Computed values

Task: estimate the GGA-PBE result for K2Au2GeSe4 (010) (Fddd) (14.0 Å thick).
Answer: average nearest-neighbor distance 2.631 angstrom, height difference between the highest and lowest nuclei in the film 13.27 angstrom and shortest nearest-neighbor distance 2.400 angstrom

Q: What does PET-OMAD-S (machine-learned potential) give for ordered In0.6Ga0.4P (I-4m2)?
A: The shear modulus (VRH average) is 34.59 GPa, the Hill-averaged Young's modulus is 89.07 GPa, the C11 is 123.9 GPa, the C12 is 30.43 GPa, the C13 is 54.57 GPa and the C33 is 102.1 GPa.

Task: estimate the GGA-PBEsol result for BiPd (P63/mmc).
Answer: cell volume per atom 22 Å³/atom
As measured, it has a volume of 22.04 Å³/atom (diffraction).

Task: estimate the GGA-PBE result for Fe4Co (100) (C2/m) (6.9 Å thick) (remark: doubtful).
Answer: electronic DOS in a window of about ±0.2 eV centered on the Fermi energy 1.854 states/eV per atom

Task: estimate the LDA result for wurtzite GaSb (11-20) (10.7 Å thick).
Answer: γ_surf 0.6 J/m²

Task: estimate the GGA-PBE result for neutral interstitial Si (Si_i) in FeB-type TiSi (Pnma) (32-atom simulation cell).
Answer: electronic DOS in a window of about ±0.4 eV centered on the Fermi energy 0.473 states/eV per atom

Q: What does PBE+D3(BJ) give for a sheet of InGaS2 (P63mc) (3 layers) (remark: doubtful)?
A: The valence band maximum below the vacuum level is 6.3 eV.

Q: What does EAM (force field) give for AuCu I (110) (4.0 Å thick)?
A: The γ_surf is 1.5 J/m².

Task: estimate the HSE result for a (100) film of TiO2 (ca. 9 Å thick).
Answer: calculated smallest valence-to-conduction band gap at the same k-point 3.910 eV

Q: What does r²SCAN give for a sheet of V2ClF2Br3 (remark: doubtful: the cell and its end members may not have kept one structure)?
A: The alloy formation energy referenced to the corresponding V2Cl3Br3 and V2F3Br3 sheets is -33.27 meV atom⁻¹.

Task: estimate the r²SCAN result for a neutral Se monovacancy (V_Se) (site 3 of 4) in Zr3Se4Te2 (P3m1) (36-atom simulation cell) (remark: doubtful).
Answer: electronic DOS in a window of about ±0.4 eV centered on the Fermi energy 0.274 states/eV per atom

Q: What does r²SCAN give for the (110) surface of Ba2S3 (I41md) (6.2 Å film)?
A: The γ_surf is 0.5 J/m².

Q: What does HSE06@PBE give for a sheet of 6H-PbI2 (P3m1) (3 layers)?
A: The electron affinity χ is 3.6 eV.

Task: estimate the MACE-MPA-0+D3(BJ) (machine-learned potential) result for HfSnS2Se2 (Pm) (remark: without LO-TO splitting).
Answer: top zone-centre optical mode 302 cm⁻¹

Q: What does GGA-PBE give for ordered HgS0.5Te0.5 (11-20) (R3m) (8.8 Å thick)?
A: The calculated E_gap is 0.7 eV.

Q: What does rigid-ion Morse (force field) give for high tridymite (SiO2)?
A: The cell volume per atom is 17 Å³/atom.
Experiment gives it a volume of 15.23 Å³/atom (diffraction).